Calculations on In2GaAlO6 (P-6m2) with GGA-PBEsol yield a lattice constant a of 3.293 Å, a lattice constant c of 11.98 Å, a density of 6.230 g/cm³, a mean distance to the nearest neighbour of 1.964 Å, a shortest distance from In to its first shell of neighbours of 2.182 Å and a longest distance from In to its first shell of neighbours of 2.183 Å.
Calculations on AlB$_3$N$_4$ (Imm2, orthorhombic) (at 1.5 GPa) with r2SCAN+D3(BJ) yield a lattice constant a of 2.626 Å, a lattice constant b of 12.87 Å, a lattice constant c of 4.683 Å, a density of 2.424 g/cm³, a mean distance to the nearest neighbour of 1.492 Å and a shortest distance from N to its first shell of neighbours of 1.360 Å.
With r²SCAN, we obtain for NbW2CN2 (P3m1) (at 4 GPa) a lattice constant a of 3.076 Å, a lattice constant c of 18.10 Å, a density of 11.21 g/cm³, a mean distance to the nearest neighbour of 1.958 Å, a shortest distance from C to its first shell of neighbours of 1.951 Å and a longest distance from C to its first shell of neighbours of 2.044 Å.
Calculations on the barium zirconium titanium oxide Ba$_3$ZrTi$_2$O$_9$ (P4/mmm, tetragonal) (-3.6% biaxial strain in the (001) plane) with GGA-PBEsol yield a lattice constant a of 3.913 Å, a lattice constant c of 12.37 Å, a density of 6.511 g/cm³, a mean distance to the nearest neighbour of 2.126 Å, a shortest distance from Ti to its first shell of neighbours of 1.957 Å and a longest distance from Ti to its first shell of neighbours of 2.014 Å.
Measurements on unstrained Co (cubic, Fm-3m) find a = 3.561 Å. Measurements on unstrained Co (fcc, Fm-3m) find a density of 8.8 g/cm³ (298 K). With GGA-PBE, we obtain for cobalt metal (Co) (Fm$\bar{3}$m, cubic) (-0.75% uniaxial strain along [111]) a lattice constant a of 3.513 Å, a density of 9.027 g/cm³, a mean distance to the nearest neighbour of 2.477 Å, a shortest distance from Co to its first shell of neighbours of 2.477 Å, a longest distance from Co to its first shell of neighbours of 2.492 Å and a mean transverse strain of 0.170 %.
Calculations on ScTaFe3Pt3 (P-4m2) with GGA-PBE yield a lattice constant a of 3.848 Å, a lattice constant c of 7.941 Å, a density of 13.82 g/cm³, a mean distance to the nearest neighbour of 2.692 Å, a shortest distance from Sc to its first shell of neighbours of 2.721 Å and a longest distance from Sc to its first shell of neighbours of 2.860 Å.
Calculations on the Dy-Fe-Sn compound DyFeSn (Pnma, orthorhombic) with GGA-PBE yield a lattice constant a of 7.346 Å, a lattice constant b of 4.590 Å and a lattice constant c of 7.571 Å.
Experimentally, Cu2ZnGeS4 (I-42m) at ambient pressure has a = 5.342 Å (reported as stannite, Cu/Zn disorder likely, X-ray diffraction). Experimentally, Cu2ZnGeS4 (stannite, I-42m) at ambient pressure has a density of 4.354 g/cm³ (300 K, X-ray). With r²SCAN, we obtain for stannite-type CZGS (at 4 GPa) a lattice constant a of 5.205 Å, a lattice constant c of 10.47 Å, a density of 4.605 g/cm³, a mean distance to the nearest neighbour of 2.245 Å and a mean distance from the S site to its 4 nearest neighbours of 2.259 Å.
As measured, Ti3Sn (Cmcm) has a = 5.87, b = 10.37, c = 4.76 Å (93 K, powder X-ray diffraction, on the paper's own axes). As measured, unstrained Ti3Sn (P63/mmc) has a density of 6 g/cm³. With GGA-PBE, we obtain for the Ti-Sn compound Ti$_3$Sn (Cmcm, orthorhombic) (-1% biaxial strain in the (010) plane) a lattice constant a of 5.715 Å, a lattice constant b of 10.60 Å, a lattice constant c of 4.699 Å, a density of 6.121 g/cm³, a mean distance to the nearest neighbour of 2.806 Å and a shortest distance from Ti to its first shell of neighbours of 2.752 Å.
Calculations on the hafnium tantalum carbide Hf$_2$Ta$_3$C$_5$ (R$\bar{3}$m, rhombohedral) with GGA-PBEsol yield a lattice constant a of 3.188 Å, a lattice constant c of 39.07 Å, a density of 13.91 g/cm³, a mean distance to the nearest neighbour of 2.245 Å, a shortest distance from C to its first shell of neighbours of 2.228 Å and a longest distance from C to its first shell of neighbours of 2.299 Å.
Measurements on YNi2Si2 (I4/mmm) at ambient pressure find a = 3.963, c = 9.544 Å (powder X-ray diffraction). Calculations on the yttrium nickel silicide YNi$_2$Si$_2$ (I4/mmm, tetragonal) (at 2 GPa) with GGA-PBEsol yield a lattice constant a of 3.907 Å, a lattice constant c of 9.413 Å, a density of 6.066 g/cm³, a mean distance to the nearest neighbour of 2.419 Å, a shortest distance from Si to its first shell of neighbours of 2.271 Å and a longest distance from Si to its first shell of neighbours of 2.392 Å.
Calculations on the indium aluminum phosphide In$_5$AlP$_6$ (Pm, monoclinic) (+2% biaxial strain in the (001) plane) with GGA-PBE yield a lattice constant a of 7.343 Å, a lattice constant b of 4.241 Å, a lattice constant c of 10.08 Å, a density of 4.164 g/cm³, a mean distance to the nearest neighbour of 2.529 Å and a shortest distance from In to its first shell of neighbours of 2.564 Å.